Computed values

crystal, symmetry, system, method, remark, result, observed
orthorhombic SBr, "Aea2, #41", under 6 GPa, HSE06+D3, -, volume 22.5 Å³/atom, SBr (Aea2) at ambient pressure: volume 30.02 Å³/atom (diffraction)
tetragonal NiFe₂ZnN, "P4/mmm, #123", -, PBEsol, without LO-TO splitting, top optical phonon 653 cm-1, -